Calculated properties

| Crystal | Space group | System | Theory | Remark | Computed energy gap [eV] | measured |
|---|---|---|---|---|---|---|
| TiFe2Co2Au | Imm2 | - | rev-vdW-DF2 | doubtful | 0.00 | - |
| LaIn3Cu4O8 | R-3m | - | DFT (PBEsol) | - | 0.88 | - |
| In2GaNAs2 | Imm2 | - | HSE06 hybrid DFT | - | 0.00 | - |
| Li2Al2Se3Te | No. 5 | - | WC | - | 2.69 | - |
| lead metastannate | No. 148 | under 3 GPa pressure | rSCAN | - | 3.20 | PbSnO3 (Fd-3m) at ambient pressure: band gap 2.8 eV (powder, UV-vis diffuse reflectance) |
| Ac2SeSBr2 | No. 115 | - | HSE12s | - | 3.79 | - |
| In2Ga5P3As4 | No. 160 | - | HSE06 hybrid DFT | - | 1.35 | - |
| Mn2CdHgS3Se | No. 6 | - | PBEsol+DMFT | not the ground state | 1.37 | - |
| InSnTe3 | P-31m | - | HISS | - | 0.89 | - |
| Sn2TiTe6 | No. 148 | - | HSE06 hybrid DFT | - | 0.00 | - |
| TeBr3 | No. 8 | under 0.5 GPa pressure | HSE06+D3 | - | 2.92 | - |
| ZrNi2Cu | No. 123 | fixed TiNi2Cu cell | r2SCAN meta-GGA | - | 0.00 | - |
| Pd6AgAu3In2 | No. 8 | - | DFT (PBEsol) | - | 0.00 | - |
| SrGe2Br5Cl | Cm | - | HSE06 hybrid DFT | - | 3.37 | - |
| cuprous aluminum tetrabromide | No. 82 | - | r2SCAN meta-GGA | - | 2.90 | CuAlBr4 (P-42c): optical gap 4.39 eV (powder, diffuse reflectance onset) |
| MoRu2Cu | P4/mmm | - | DFT-LDA | - | 0.00 | - |
| LiHfIrGe | F-43m | on the lattice of LiHfIrSn | HSE12 | - | 1.45 | - |
| BeZnS2 | No. 122 | - | DD-r²SCANH | - | 4.62 | - |
| Ti2TaSi2 | P4/mbm | - | r2SCAN meta-GGA | - | 0.00 | - |
| Ba2TiS2Te2 | I4/mmm | on the lattice of Ba2ZrS2Te2 | r2SCAN meta-GGA | - | 0.00 | - |
| WMoS3Te | No. 156 | - | DFT (PBEsol) | doubtful: the gap is so narrow that the bands may be crossed or inverted | 0.13 | - |
| BeCdSe2 | No. 8 | under 1 GPa pressure | r2SCAN meta-GGA | - | 2.07 | - |
| NiAlGe | F-43m | +0.8% uniaxial strain along [110] | HSEsol | - | 0.00 | - |
| cubic boron nitride | - | - | r²SCAN+rVV10 | - | 4.96 | band gap 6.4 eV (zincblende, 300 K, indirect) |
| Li2Ba2ZrS5 | No. 12 | (001) biaxial strain, ε = -0.5% | DSH | - | 2.49 | - |
| CaPbSSe | R3m | - | HSE06 hybrid DFT | - | 2.22 | - |
| zinc aluminate spinel | - | -1.5% biaxial (001) strain at constant perpendicular cell length | HSE06 hybrid DFT | - | 6.24 | - |
| TaNb2Si2 | No. 127 | - | HISS | - | 0.00 | - |
| MgNi3S4 | No. 215 | fixed MnNi3S4 cell | BEEF-vdW | - | 0.00 | - |
| NaHSe | C2 | on the lattice of NaHS | r2SCAN meta-GGA | - | 3.11 | - |
| beta-Sn | I41/amd | +1.2% biaxial strain in the (100) plane | HSEsol | - | 0.00 | unstrained Sn (I41/amd): band gap 0 eV (a metal, no gap) |
| BaPd2Sn | No. 166 | - | r²SCAN+D3(BJ)-ATM | - | 0.00 | - |